Computed values

cubic RuSeTe(001) (space group P2₁3, #198), 12.3 Å film by HSE06 -> EA 4.0 eV
trigonal strontium silver telluride (SrAg₂Te₂) (space group P3̄m1, #164), (112̄0) facet, 13.9 Å film by r2SCAN -> EA 3.0 eV
monoclinic cesium tin mercury telluride (Cs₂SnHg₂Te₄) (space group C2/m, #12), (010) facet, 9.4 Å film by HSE06 -> EA 2.8 eV
tsumgallite (HGaO₂), (010) facet, 7.4 Å film by r2SCAN+D3(BJ) -> EA 3.7 eV
orthorhombic strontium beryllium phosphide (Sr₂BeP₂) (space group Cmc2₁, #36), (100) facet, 5.9 Å film by HSE06 -> EA 2.6 eV
corundum-type V2O3 (space group R-3c), (11-20) surface, 9.5 Å film by HISS (remark: doubtful) -> EA 4.1 eV
Zn5STe4 (space group Imm2), (100) surface, 6.3 Å film by r2SCAN -> EA 3.5 eV
rhombohedral LuOBr (lutetium oxide bromide) (space group R3̄m, #166), atomically thin sheet, 1 layer by rVV10 -> EA 3.5 eV
tetragonal SrLa₂S₂F₄(100) (space group I4/mmm, #139), 6.0 Å film by MS0 -> EA 2.6 eV
monoclinic ordered CdS₀.₄Se₀.₄Te₀.₂(010) (space group Cm, #8), 8.6 Å film by r2SCAN -> EA 4.1 eV
orthorhombic BSe (boron monoselenide) (space group Fmm2, #42), atomically thin sheet, 1 layer by v2-sregTM -> EA 3.0 eV
Ga2TeSe (space group Pnma), sheet, 1 layer by PBEsol+D3 -> EA 3.9 eV
monoclinic cobalt metagermanate(001), 7.4 Å film by r2SCAN -> EA 4.9 eV
orthorhombic ZrSe₂ (zirconium(IV) selenide) (space group Pca2₁, #29), (100) facet, 6.7 Å film by rev-vdW-DF2 -> EA 3.7 eV; vs measured: ZrSe2 (P-3m1): electron affinity 5.02 eV ((001) face, photoemission threshold minus known band gap)
pyrophyllite dehydroxylate (Al₂Si₄O₁₁), atomically thin sheet, 2 layers by r2SCAN+D3(BJ) -> EA 2.2 eV
tetragonal ordered CuIn₀.₅Al₀.₅S₂(100) (space group I4̄2m, #121), 13.5 Å film by PBEsol -> EA 4.1 eV
rhombohedral ZnInAsTe(112̄0) (space group R3m, #160), 10.7 Å film by LDA -> EA 4.4 eV
monoclinic thallium zirconium selenide (Tl₂ZrSe₃) (space group P2₁/m, #11), (010) facet, 8.0 Å film by HSE06 -> EA 3.2 eV
Y2ScN3 (space group Immm), (010) surface, 4.8 Å film by HISS -> EA 1.6 eV
diamond cubic elemental silicon(311), 16.4 Å film, hydrogen-capped by HISS -> EA 3.6 eV
Bi₅SbS₃Te₆, neutral missing S atom (site 1 of 3) in a sheet, 30-atom cell by HSE06 (remark: doubtful: the cells may differ in a second way, such as a distortion that only some of them made, so their differences needn't come from the stated change) -> EA 4.1 eV
monoclinic strontium tantalum fluoride (SrTaF₇) (space group P2₁/m, #11), (010) facet, 14.4 Å film by MS-PBEl -> EA 3.6 eV
NaLiBe2P2 (space group P-3m1), (11-20) surface, 7.3 Å film by HSEsol -> EA 2.9 eV
Mg8SiSn3 (space group Pm-3m), (111) surface, 7.7 Å film by PBEsol -> EA 3.1 eV